Computed values

With hybrid DFT (HSE06), we obtain for CsSrF3 [Pm-3m] a lattice constant a of 4.788 Å. Experimentally, it has a = 4.75 Å.

Calculations on Sb substituting for Al in Ta2AlC MAX phase [P63/mmc] (1 in 8) with DFT-PBEsol yield a density of states within about 0.4 eV of the Fermi level of 0.366 states/eV per atom.